Computed values

## orthorhombic Bi2Se2S in Pnma
DFT (r2SCAN) results
highest zone-centre vibration of the computed cell: 260.6 cm⁻¹

## delta-Al3Ni2, neutral Vac_Al (11-fold site), nickel-rich, 30 atoms/cell
SCAN results
remark: doubtful: it includes the strain energy of another functional's geometry
formation energy: 2.3 eV

## β-molybdenum digermanide in I4/mmm
DFT (PBE) results
lattice constant a: 3.334 Å
lattice constant c: 8.284 Å
lab value: a = 3.313, c = 8.195 Å (β, X-ray diffraction)

## monoclinic Bi2Sb2STe5 (010) surface in Cm, film 6.4 angstroms in thickness
DFT (PBEsol) results
work function: 4.6 eV

## monoclinic Cd6TeS3Se2 in Cm
HSE06@PBE results
computed band gap: 1.2 eV

## PbSn2SSe2 in P-3m1
DFT (PBE) results
formation energy: -0.5 eV per atom

## rutile stannic oxide (001) surface, film 4.8 angstroms in thickness
DFT (PBEsol) results
ionization energy: 6.3 eV
lab value: SnO2 (P42/mnm): ionisation energy 7.9 eV (valence band maximum relative to vacuum)

## Fe4Ni in C2/m, (100) surface, 5.7 Å film
revPBE results
remark: doubtful: it includes the strain energy of another functional's geometry
surface energy: 2.7 J/m²

## tetragonal In (indium metal) in I4/mmm, (110) surface plane, film 21.9 angstroms in thickness
DFT (PBEsol) results
remark: doubtful: it includes the strain energy of another functional's geometry
surface energy: 0.5 J/m²
lab value: In (I4/mmm): mean surface energy 0.6 J/m²

## tetragonal BaPbNb2O6 in P4/mmm, neutral Nb_i, 30-atom supercell
DFT (PBE) results
density of states within about 0.4 eV of the Fermi level: 0.325 states/eV per atom

## rhombohedral BiSbTe3 in R3m, Ti_Bi, site fraction 1/7
PBE+D3(BJ) results
net spin moment of the cell: 0.944 μB
largest spin moment on one atom: 0.730 μB

## zincblende boron monophosphide (110) surface in F-43m, film 9.6 angstroms in thickness
WC results
computed smallest direct gap: 1.457 eV
lab value: BP (F-43m): smallest direct gap 4.25 eV (film, photo- and electroreflectance)

## orthorhombic ordered Hf0.5Ti0.5S2 (010) surface in Cmmm, film 12.6 angstroms in thickness
hybrid DFT (HSE06) results
ionization energy: 6.5 eV

## tetragonal PtNiGeSi (110) surface in P4mm, film 4.8 angstroms in thickness
revPBE results
remark: doubtful: it includes the strain energy of another functional's geometry
surface energy: 0.7 J/m²

## orthorhombic Hf2Nb3 (010) surface in Fmmm, film 4.9 angstroms in thickness
DFT (PBE) results
mean distance to the nearest neighbour: 2.765 Å
distance between the film's outermost nuclei: 2.418 Å
shortest distance between two atoms: 2.560 Å

## NiAs2 (nickel diarsenide), slab cut parallel to the (111) plane, around 10 angstroms thick, outermost arsenic swapped out for bismuth
DFT (PBEsol) results
mean distance to the nearest neighbour: 2.509 Å
height between the outermost atoms: 9.283 Å
distance from a replaced site to the nearest atom of the rest of the film: 2.746 Å